formula & symmetry & system & theory & remark & result & lab value \\
\hline
PtVMoSe6 & Cm & sheet, layer number N = 1 & rMS-RPBEl & - & N(E) within ~0.2 eV of EF 0.403 states/eV per atom & - \\
SrCaAuAg & F-43m & (110) surface, film 7.9 angstroms in thickness & r²SCAN & - & surface energy 0.59 J/m2 & - \\
Cu2InAlTe4 & I-4 & - & PET-OMat-S (machine-learned potential) & without LO-TO splitting & maximum zone-center phonon frequency (no LO-TO splitting) 286 cm⁻¹ & - \\
BaCo2Ga5 & Immm & - & MACE-MPA-0 (machine-learned potential) & - & heat of formation -0.35 eV atom⁻¹ & - \\
Pd3Se2 & Cmcm & - & r²SCAN & - & unit-cell edge length a 3.596 Å; cell length b 12.28 Å; c-axis length 7.807 Å; ρ 9.197 g/cm³; mean NN distance 2.569 Å; minimum distance between any two atoms 2.500 Å & - \\
SrSnF6 & P312 & - & HSE & - & calculated widest DOS gap near the Fermi level EF 8.036 eV; calculated highest occupied to lowest unoccupied eigenvalue gap 8.036 eV & - \\
Ag2SiSeTe2 & Cmc21 & (010) surface, film 3.7 angstroms in thickness & HISS & - & calculated direct band gap 2.794 eV & - \\
Ti4RhPd & P4/mmm & - & r²SCAN & - & N(E) within ~0.2 eV of EF 0.627 states/eV per atom & - \\
Y4N2SSe2 & C2/m & - & r²SCAN & - & volume 22.3 Å^3/atom & - \\
BaSrPt & F-43m & Au substituting for Pt, 1 in 8 & r²SCAN & - & unit-cell edge length a 7.561 Å; average distance from the dopant site to its 8 nearest neighbors 3.337 Å; volume change per atom 1.246 % & - \\
AgAuS & P21/m & P atom occupying a S lattice site, on 1 of 12 sublattice sites & DFT-LDA & doubtful: it includes the strain energy of another functional's geometry & energy of substitution 1.10 eV & - \\
NiCu2Al & I-4m2 & - & GGA-PBEsol & - & min. optical phonon freq. at Γ (imag. as negative) 170.1 cm⁻¹ & - \\
CoAl4 & I4/mmm & - & MGGAC & - & N(E) within ~0.4 eV of EF 0.362 states/eV per atom & - \\
HfCo2NiSi5 & P3m1 & Sn atom occupying a Si lattice site (site 5 of 5), on 1 of 20 sublattice sites & vdW-DF3-opt2 & - & N(E) within ~0.4 eV of EF 0.386 states/eV per atom & - \\
Zr4CoGa & P4/mcc & (101) surface, film 8.3 angstroms in thickness & HSE & - & N(E) within ~0.2 eV of EF 0.828 states/eV per atom & - \\
ScRhGaAl4 & P4/mmm & neutral Al vacancy, 28-atom cell, from the pure elements & r²SCAN+SOC & - & E_f 1.85 eV & - \\
Ti4PdS8 & I-4m2 & neutral S vacancy (3-fold site), 26-atom cell & HSE & - & calculated highest occupied to lowest unoccupied eigenvalue gap 0.000 eV & - \\
PdIn & C2/m & (100) surface, 6.6 Å film & r²SCAN & - & calculated Eg 0.00 eV & bulk PdIn (B2, Pm-3m): band gap 0 eV (a metal, no gap) \\
La4Ti3O12 & R-3 & Bi atom occupying a Ti lattice site (site 2 of 2), on 1 of 6 sublattice sites & r²SCAN+D3(BJ) & - & calculated widest DOS gap near the Fermi level EF 1.521 eV; calculated highest occupied to lowest unoccupied eigenvalue gap 0.474 eV & undoped La4Ti3O12 (R-3): band gap 3.9 eV (powder, diffuse reflectance) \\
Ni5CuAl4 & P4/mmm & (110) surface, film 4.1 angstroms in thickness & GGA-PBEsol & - & calculated Eg 0.00 eV & - \\
Ta2V2N3 & Fmmm & - & GGA-PBEsol & - & N(E) within ~0.4 eV of EF 0.592 states/eV per atom; energy of mixing ΔE_mix (reference states: V4N3 and Ta4N3, both in space group I4/mmm) 39.34 meV atom⁻¹ & - \\
SrLa2P & Cm & neutral Sr monovacancy, pure-element reservoirs, 36-atom supercell & SCAN+rVV10 & doubtful: it includes the strain energy of another functional's geometry & E_f 1.17 eV & - \\
HfSe4 & P4/mcc & - & HSE & - & heat of formation -0.85 eV atom⁻¹ & - \\
ordered Mg0.5Zn0.5O & Pmma & - & r²SCAN+D4 & - & volume 9.4 Å^3/atom & - \\
Nb4CoAs & P4/mcc & (101) surface, film 5.9 angstroms in thickness & r²SCAN & - & surface energy 2.18 J/m2 & - \\
Nb6PtGe & Pm-3 & neutral Nb antisite on the Ge site, pure-element reservoirs, 32-atom supercell & HSE & doubtful: it includes the strain energy of another functional's geometry & E_f 0.31 eV & - \\
Hf3Si2 & P4/mbm & Mg substituting for Hf (4-fold site), 1 in 24 & r²SCAN & - & unit-cell edge length a 6.986 Å; c-axis length 3.671 Å; average distance from the dopant site to its 4 nearest neighbors 2.795 Å; volume change per atom -0.111 % & - \\
Pd2NiTe4 & C2/m & Mn atom occupying a Pd lattice site, on 1 of 8 sublattice sites & MACE-MPA-0 (machine-learned potential) & - & energy of substitution 0.33 eV & - \\
LaAuIn & Pnma & (001) surface, film 12.3 angstroms in thickness & r²SCAN & - & N(E) within ~0.2 eV of EF 0.572 states/eV per atom & - \\
W3ReS7Se & P3m1 & - & r²SCAN+rVV10 & - & N(E) within ~0.4 eV of EF 0.207 states/eV per atom & - \\
Na2Cu3Ge4O12 & P-1 & Si atom occupying a Ge lattice site (5-fold site), on 1 of 8 sublattice sites & r²SCAN & not the ground state; doubtful & net spin magnetic moment per cell 6 μ_B & - \\
Nb3CAs & Cmcm & - & PET-MAD-S 1.6 (machine-learned potential) & - & B0 182 GPa & - \\